Computed values

hexagonal tungsten disulfide (P63/mmc, #194), 2D sheet, N = 4 layers
functional: LDA
ionization potential: 5.31 eV
lab value: WS2 (R3m): ionisation energy = 5.74 eV (film, 1 layer)

(010) orthorhombic HfZr2TiO8 surface (Cmmm, #65), thickness t = 6.8 Å
functional: r2SCAN
ionization potential: 7.65 eV

rock-salt PbSe (Fm-3m), (110) surface, 8.8 Å film
functional: revTPSS
ionization potential: 4.72 eV

(110) cubic gallium nitride surface, thickness t = 9.6 Å
functional: HSE06@PBE
ionization potential: 6.65 eV
lab value: GaN (P63mc): ionisation energy = 7.5 eV (p-type; sum of electron affinity and band gap)

HfSn2Se6, 2D sheet
functional: LDA
ionization potential: 6.02 eV

WMoO4, Ru dopant on a Mo site in a sheet, sublattice concentration 1/6
functional: PBE
ionization potential: 6.14 eV

(11-20) trigonal Pb2SSe surface (P3m1, #156), thickness t = 10.4 Å
functional: HSE06
ionization potential: 4.77 eV

monoclinic ZrSn2PtSe8 (P2/m, #10), 2D sheet, 1L nanosheet
functional: LDA
ionization potential: 5.89 eV